Computed values

IrSn2 (Fm-3m) was studied in PET-MAD (a learned potential that was trained on r²SCAN), at its own relaxed structure and not DFT's, where its volume per atom equals 21.6 Å3/atom. In experiments on it, the volume is 21.22 Å³/atom (diffraction).

Within optB86b-vdW, KYbW2O8 (C2/c) is found to have a spin moment per Yb atom of 0.82 Bohr magnetons.

C15 TaV2 (Fd-3m) was studied in MS2, where its a-axis length equals 7.070 Å. In experiments on it, a = 7.16 Å (MgCu2 type, neutron diffraction).

Ag2VI3O11 (Pbca) (on the r2SCAN+rVV10 structure) was studied in r²SCAN+rVV10 with independent particles and HSE06's gap, where absorption reaches 1 per μm, where its calculated optical band gap equals 2.29 eV.

Within PBEsol, Heusler Pd2ZrAl is found to have a volume per atom of 16.3 Å3/atom.

NdScO3 (Pnma) was studied in r²SCANh, where its formation energy from the elements equals -3.83 eV/atom.

Within r²SCANh, RbPSe6 (Pca21) (geometry optimized at the r²SCAN+rVV10 level) is found to have a calculated energy gap of 2.67 eV.

Within r²SCAN0, Y2Fe14B (P42/mnm) is found to have a formation energy from the elements of -0.07 eV/atom.

Cs2HgCl4 (Pnma) was studied in BLYP, where its volume per atom equals 43.4 Å3/atom. In the lab, it shows a volume of 35.14 Å³/atom (diffraction).

Within PBE, c-Si is found to have a modulus of elasticity in shear (isotropic) of 62.3 GPa, a polycrystalline elastic modulus E of 151 GPa, a ν (polycrystalline) of 0.216, an elastic modulus C11 of 153 GPa, an elastic modulus C12 of 56.8 GPa and an elastic modulus C13 of 56.8 GPa. In the lab, it shows a shear modulus of 66.2 GPa, a Young's modulus of 165 GPa, a Poisson's ratio of 0.28 (cubic), a C11 of 167.4 GPa (diamond structure, elastic wave velocity), a C12 of 63.9 GPa (diamond, 300 K) and a C13 of 63.9 GPa (single crystal, literature standard; sample axes, axes 1 and 2 not cube axes).

Ni2In-type MnPtGa was studied in BEEF-vdW, where its formation energy from the elements equals -0.48 eV/atom.

η-AuSn4 (Ccce) was studied in PBEsol, where its volume per atom equals 24.9 Å3/atom. When AuSn4 (Aea2) is measured, the volume is 24.84 Å³/atom (diffraction).

Within G₀W₀@r²SCAN with spin-orbit coupling, monoclinic CrCl3 (geometry from r2SCAN+U with rVV10 dispersion) is found to have a calculated energy gap of 4.11 eV. In experiments on it, the optical gap is 3.1 eV (monoclinic layered, optical transmission).

Within vdW-DF-cx, gahnite (ZnAl2O4) is found to have a modulus of elasticity in shear (isotropic) of 103 GPa, a polycrystalline elastic modulus E of 264 GPa, a ν (polycrystalline) of 0.280, an elastic modulus C11 of 287 GPa, an elastic modulus C12 of 156 GPa and an elastic modulus C13 of 156 GPa. Experimentally, it has a shear modulus of 95.1 GPa (gahnite, Voigt-Reuss-Hill average, Brillouin scattering), a Young's modulus of 230 GPa (ceramic), a C11 of 295 GPa (spinel, single crystal, 298 K, Brillouin scattering) and a C12 of 163 GPa (spinel, single crystal, 298 K, Brillouin scattering).

rhombohedral Bi (R-3m) was studied in B3LYP, where its modulus of elasticity in shear (isotropic) equals 7.54 GPa, its polycrystalline elastic modulus E equals 19.2 GPa, its ν (polycrystalline) equals 0.271, its elastic modulus C11 equals 55.7 GPa, its elastic modulus C12 equals 16.6 GPa and its elastic modulus C13 equals 10.4 GPa. Experiment gives it a shear modulus of 12.2 GPa (polycrystal, 298 K), a Young's modulus of 31.7 GPa (in tension), a Poisson's ratio of 0.33 (polycrystal, 295 K), a C11 of 63.5 GPa (single crystal, 301 K, adiabatic), a C12 of 24.9 GPa (trigonal, single crystal, 298 K, adiabatic) and a C13 of 24.7 GPa (single crystal, ultrasonic pulse echo).

Within B3LYP, beryl (Be3Al2Si6O18) is found to have a calculated minimum vertical gap between the valence and conduction bands of 7.57 eV. In experiments on Be3Al2Si6O18 (P6/mcc), the band gap is 8.9 eV (single crystal, 300 K, estimate from VUV reflection and luminescence excitation spectra).

Within B3LYP, cubic CsSnCl3 is found to have a calculated energy gap of 2.19 eV. Measurements on it find a band gap of 2.83 eV (cubic perovskite, powder, 300 K, UV-visible diffuse reflectance).

Ga2Sn2S5 (Pna21) was studied in LDA, where its formation energy from the elements equals -0.62 eV/atom.

zincospiroffite (Zn2Te3O8) was studied in PBE, where its volume per atom equals 15.7 Å3/atom. Measurements on Zn2Te3O8 (C2/c) find a volume of 14.82 Å³/atom (diffraction).

Within PBEsol, OsTe2 (Pa-3) is found to have a volume per atom of 21.8 Å3/atom. In experiments on OsTe2 (Pa-3), the volume is 21.81 Å³/atom (diffraction).

La3Ni (Pnma) was studied in LAK, where its a-axis length equals 7.360 Å, its unit-cell edge length b equals 10.689 Å and its unit-cell edge length c equals 6.863 Å.

KAsSe2 (Cc) was studied in PBEsol, where its calculated energy gap equals 1.47 eV.

zinc-blende ZnS was studied in revPBE+D3, where its static k value equals 8.6. Experiment gives it a static permittivity of 8.4 (cubic).

ScAg2 (I4/mmm) was studied in r²SCAN, where its cohesive energy per atom equals 3.54 eV/atom.